First-principles data

Formula  Space group  Case  experiment  Method  Mean atomic volume [Å^3/atom]
lithium oxide (Li$_2$O)  P4$_2$/mnm  uniaxial [100] strain of +0.75%  unstrained Li2O (Fm-3m): volume = 8.26 Å³/atom (diffraction)  vdW-DF-C09  9.8
Zr6C2N  P-31m  -  -  r²SCAN+SOC  17.0
Nb-Al compound NbAl  P6$_3$/mmc  -  -  HSE06  17.2
NaMgAsO4  I-4  -  -  MACE-MPA-0 (machine-learned potential)  16.0
strontium tin oxide (SrSnO$_3$)  R-3c  -  SrSnO3 (Pnma): volume = 13.07 Å³/atom (diffraction)  WC  13.5
Ga3BP4  Amm2  -  -  r2SCAN  18.0
MgPbHg2S4  I-42m  -  -  HISS  26.7
ordered Mg$_{0.25}$Cd$_{0.75}$Te  R3m  -  -  PET-OMAD-S (machine-learned potential)  34.0